Crystal  Symmetry  Case  Functional  Cell volume per atom [Å³/atom]  experiment
orthorhombic CuCo₂Ru  Imm2  -  SevenNet-0 (machine-learned potential)  12.1  -
monoclinic V₂TiWS₈  C2/m  -  GGA-PBE  18.4  -
rhombohedral ordered Ga₀.₅Al₀.₅Sb  R3m  -  GGA-PBEsol  29.0  -
rutile TiO₂  P4₂/mnm  -  WC  10.3  volume = 10.39 Å³/atom (300 K, diffraction)
KLaHfTiO6  F-43m  at 9 GPa  SevenNet-l3i5 (machine-learned potential)  12.5  -
AgReS4  Fd-3m  -  GGA-PBE  26.6  -
W2B  I4/mcm  -  DFT-LDA  11.9  volume = 12.26 Å³/atom (diffraction)
KYF2I2  R3m  -  SevenNet-l3i5+D3(BJ) (machine-learned potential)  27.3  -
2H-NbTe2  P63/mmc  -  r2SCAN+rVV10  27.5  NbTe2 (C2/m): volume = 26.20 Å³/atom (diffraction)
tetragonal Si₂CGe  P4̄m2  +1% equibiaxial strain in (001)  GGA-PBE  15.6  -
triclinic TiZnLi₂H₈  P1̄  -1.5% uniaxial strain parallel to [001]  GGA-PBEsol  8.1  -
NbO2  I41/a  -  GGA-PBEsol  11.5  -